DFT results

Measurements on La2CuO4 (Cmce) find a volume of 13.58 Å³/atom (diffraction). With r²SCAN, we obtain for T′-La2CuO4 (I4/mmm) a volume of 14.3 Å³ per atom. Calculations on VBr2Cl (Ama2) with r2SCAN+rVV10 yield a largest spin moment on one atom of 1.857 μB. Experiment gives MoF6 (Pnma) a = 9.394, b = 8.543, c = 4.959 Å (diffraction, on the paper's own axes). Experiment gives unstrained MoF6 (orthorhombic, Pnma) a density of 3.393 g/cm³ (173.83 K). Calculations on MoF6 (Pnma) (+0.75% uniaxial strain along [001]) with r2SCAN+D3(BJ) (remark: doubtful: the pseudopotential, basis or grid may have caused an error) yield a lattice constant a of 9.178 Å, a lattice constant b of 8.391 Å, a lattice constant c of 4.911 Å and a density of 3.687 g/cm³. Calculations on intermetallic LaPdPb2 (Cmcm) with vdW-DF yield a calculated band gap of 0.00 eV. Calculations on Ti3IrNi3Si5 (R3m) with optB88-vdW yield a density of states within about 0.4 eV of the Fermi level of 0.479 states/eV per atom. With BEEF-vdW, we obtain for FeAuAs4 (P2/m) a density of states within about 0.2 eV of the Fermi level of 0.495 states/eV per atom. With SevenNet-0 (machine-learned potential), we obtain for intermetallic Sc3TiPd12 (P-3m1) a shear modulus (Hill average) of 31.98 GPa, a Young's modulus (Hill average) of 89.33 GPa, an elastic constant C11 of 196.4 GPa, an elastic constant C12 of 121.1 GPa, an elastic constant C13 of 115.0 GPa and an elastic constant C33 of 199.6 GPa. With PET-OMat-S (machine-learned potential), we obtain for the copper magnesium germanide Cu6MgGe (Cmmm) (Cmmm atomic arrangement) a transverse speed of sound in a polycrystal of 1.914 km/s and an elastic Debye temperature of 273.8 K. With LDA, we obtain for intermetallic Ta4Mo3Ir (Pmmm) (under biaxial strain of +1.6% in the (001) plane) a density of states within about 0.2 eV of the Fermi level of 0.574 states/eV per atom. Calculations on intermetallic CoPd5 (Cmmm) with r²SCAN yield a density of states within about 0.2 eV of the Fermi level of 0.951 states/eV per atom, a spin polarisation near the Fermi level of -47.32 % and a largest spin moment on one atom of 2.344 μB. With optPBE-vdW, we obtain for B20 CoGe (P213) a volume of 12.6 Å³ per atom. Calculations on the cesium magnesium mercury arsenide CsMg2Hg2As3 (Pmmm) with HSE yield a calculated smallest direct gap of 0.615 eV.